DFT results

compound; space group; method; result; experiment
AM-1 (Na2TiSi4O11·2H2O); -; DFT-r2SCAN; "gap slope with pressure 34.0 meV/GPa; calculated gap slope with log volume -1.65 eV; calculated least direct gap slope with log volume -1.67 eV; hydrostatic bulk modulus 48.6 GPa"; -
ordered GaTe0.25Se0.75; P63mc; r2SCAN+rVV10; "gap slope with pressure -47.8 meV/GPa; calculated gap slope with log volume 1.24 eV; calculated least direct gap slope with log volume 1.24 eV; hydrostatic bulk modulus 26.0 GPa"; -
La5GaTe8; I-4; r2SCAN+rVV10; "gap slope with pressure -44.9 meV/GPa; calculated gap slope with log volume 2.26 eV; calculated least direct gap slope with log volume 1.33 eV; hydrostatic bulk modulus 50.3 GPa"; -
CaNi(SO4)2; C2/m; r2SCAN+U; "gap slope with pressure 33.6 meV/GPa; calculated gap slope with log volume -2.16 eV; calculated least direct gap slope with log volume -2.23 eV; log moment slope with log volume -0.01; hydrostatic bulk modulus 64.3 GPa"; -
cis-diamminedichloridoplatinum(II); -; r2SCAN+rVV10; "gap slope with pressure -40.4 meV/GPa; calculated gap slope with log volume 0.80 eV; calculated least direct gap slope with log volume 0.80 eV; hydrostatic bulk modulus 19.7 GPa"; -
FeZrF6; Immm; r2SCAN+U; "gap slope with pressure -34.5 meV/GPa; calculated gap slope with log volume 2.85 eV; calculated least direct gap slope with log volume 2.77 eV; log moment slope with log volume 0.00; hydrostatic bulk modulus 82.7 GPa"; -
ordered InSb0.5P0.5; I-42d; r2SCAN+rVV10; "gap slope with pressure 106 meV/GPa; calculated gap slope with log volume -6.03 eV; calculated least direct gap slope with log volume -6.03 eV; hydrostatic bulk modulus 57.0 GPa"; -
dibismuth tritelluride (Bi2Te3); Fmm2; r2SCAN+rVV10; "gap slope with pressure -135 meV/GPa; calculated gap slope with log volume 3.48 eV; calculated least direct gap slope with log volume 3.48 eV; hydrostatic bulk modulus 25.7 GPa"; Bi2Te3 (R-3m): pressure slope of the gap -20 meV/GPa, bulk modulus 37.4 GPa (at room temperature)